| compound | space group | system | method | remark | result | expt. |
|---|---|---|---|---|---|---|
| Zr5W | P-1 | - | HSE | - | density of states within about 0.4 eV of the Fermi level 0.988 states/eV per atom | - |
| CdHg<sub>4</sub>S<sub>2</sub>Se<sub>3</sub> | I-4m2, #119 | - | r²SCAN | - | lattice constant a 4.305 Å; lattice constant c 30.30 Å; density 7.189 g/cm³; mean distance to the nearest neighbour 2.622 Å; shortest distance between two atoms 2.562 Å | - |
| YPt<sub>4</sub>Ge | Pmma, #51 | - | GGA-PBEsol | - | density of states within about 0.4 eV of the Fermi level 0.353 states/eV per atom; shear modulus (Hill average) 57.10 GPa; Young's modulus (Hill average) 155.4 GPa; Poisson's ratio (Hill average) 0.361; longitudinal speed of sound in a polycrystal 4.133 km/s; transverse speed of sound in a polycrystal 1.930 km/s | - |
| Cs3RbCu2P2 | Pm | Si substituting for P (10-fold site), 1 in 8 | HISS | - | calculated widest gap near the Fermi level 1.132 eV; calculated gap between filled and empty levels 1.132 eV; net spin moment of the cell 1 μB; largest spin moment on one atom 0.221 μB | - |
| Cd4ZnTe5 | Cm | (010) surface, 9.0 Å film | GGA-PBEsol | - | surface energy 0.27 J/m² | - |
| Lu<sub>2</sub>MnSe<sub>4</sub> | I4<sub>1</sub>/amd, #141 | Zr substitutional on Lu, 1 in 8 | GGA-PBEsol | doubtful: the moment doesn't fit the electron count, so bands are partly filled on this k-mesh | net spin moment of the cell 19.22 μB; largest spin moment on one atom 4.204 μB | - |
| RbGeF2Cl | P21/m | (010) surface, 18.0 Å film | HSE | - | mean distance to the nearest neighbour 2.142 Å; distance between the film's outermost nuclei 18.20 Å; shortest distance between two atoms 1.807 Å | - |
| MoWTe<sub>4</sub> | Pmn2<sub>1</sub>, #31 | - | r²SCAN+D3(BJ) | - | mean distance from W to its 8 nearest neighbours 2.782 Å | - |
| cadmium(II) telluride (CdTe) | Pbca, #61 | (100) surface, 7.8 Å film | r²SCAN+rVV10 | - | ionization potential 5.67 eV | CdTe (F-43m): ionisation energy = 5.78 eV |
| MgScPd<sub>4</sub>Sn<sub>2</sub> | R-3m, #166 | (11-20) surface, 9.1 Å film | r²SCAN | - | density of states within about 0.2 eV of the Fermi level 0.495 states/eV per atom | - |
| Hf<sub>2</sub>Ta<sub>2</sub>SSe<sub>7</sub> | P3m1, #156 | Sc substitutional on Ta (next to 3 S and 3 Se), 1 in 6 | rev-vdW-DF2 | doubtful: it includes the strain energy of another functional's geometry | substitution energy -2.44 eV | - |
| Ga<sub>7</sub>Te<sub>10</sub> | R32, #155 | - | r²SCAN | - | lattice constant a 14.58 Å; lattice constant c 18.03 Å | a = 14.323, c = 17.855 Å (diffraction) |
| Rb2PdF3Cl | Amm2 | neutral Pd interstitial, 28-atom cell | HSE | doubtful | calculated widest gap near the Fermi level 1.832 eV | - |
| Fe<sub>6</sub>B<sub>2</sub>Si | Immm, #71 | Os substitutional on Fe (10-fold site), 1 in 24 | r²SCAN+rVV10 | - | density of states within about 0.4 eV of the Fermi level 0.602 states/eV per atom; spin polarisation near the Fermi level -34.48 %; net spin moment of the cell 51.59 μB; largest spin moment on one atom 2.596 μB | - |
| ScSbSe3 | - | Cd substituting for Sb in a sheet, 1 in 4 | HSE | doubtful | work function 6.37 eV | - |
| Sc<sub>5</sub>Ru<sub>4</sub>In | P4/mmm, #123 | (101) surface, 9.4 Å film | r²SCAN | - | surface energy 2.09 J/m² | - |
| ScAlTiO5 | Cmc21 | F substituting for O (site 4 of 5), 1 in 30 | HSE | - | lattice constant a 3.775 Å; lattice constant b 9.839 Å; lattice constant c 9.756 Å; mean distance from the doped site to its 3 nearest neighbours 2.090 Å; change in volume per atom 0.679 % | - |
| sodium zinc arsenate (NaZnAsO<sub>4</sub>) | I-4, #82 | - | HSE | - | calculated widest gap near the Fermi level 4.907 eV; calculated gap between filled and empty levels 4.907 eV | - |
| TiCrCo<sub>2</sub> | P4/mmm, #123 | neutral Ti on the Co site, 32-atom cell | r²SCAN | doubtful | density of states within about 0.4 eV of the Fermi level 0.498 states/eV per atom; spin polarisation near the Fermi level 40.85 %; net spin moment of the cell 31.65 μB; largest spin moment on one atom 2.488 μB | - |
| InGa<sub>3</sub>As<sub>4</sub> | Pm-3m, #221 | - | GGA-PBEsol | - | formation energy -0.01 eV per atom | - |
| Au<sub>2</sub>CuPbTe<sub>4</sub> | Fmm2, #42 | - | HSE | - | density of states within about 0.4 eV of the Fermi level 0.394 states/eV per atom | - |
| CdHg<sub>6</sub>SeTe<sub>6</sub> | Imm2, #44 | neutral Cd on the Te site (site 1 of 3), 28-atom cell | r²SCAN | - | mean outward shift of the defect site's first shell of neighbours -0.011 Å; largest shift of a host atom 0.445 Å | - |
| Pt<sub>3</sub>Ag<sub>2</sub> | I4/mmm, #139 | (001) surface, 10.1 Å film | GGA-PBEsol | - | density of states within about 0.2 eV of the Fermi level 1.224 states/eV per atom | - |
| cubic Cs<sub>2</sub>NaAlF<sub>6</sub> | Fm-3m, #225 | (110) surface, 12.1 Å film | BEEF-vdW | - | ionization potential 7.21 eV | - |